DFT results

silver, (0001)-oriented slab, about 7 Å thick, with Au for the outermost Ag by WC (remark: doubtful) → electron work function 5.20 eV
wurtzite magnesium oxide (space group P63mc, No. 186) by rigid-ion Morse (force field) → V/N 12.1 Å³/atom [experiment: MgO (Fm-3m): volume = 9.33 Å³/atom (diffraction)]
perovskite barium zirconium sulfide (space group Pnma, No. 62), (100) facet, 10.8 Å film by PBE → average nearest-neighbor distance 2.610 Å, vertical distance between the film's topmost and bottommost nuclei 9.838 Å, shortest nearest-neighbor distance 2.351 Å
PtCoOSe (space group R3m), (11-20) surface, 6.1 Å film by PBE → DOS within ~0.2 eV of EF 0.529 states/eV per atom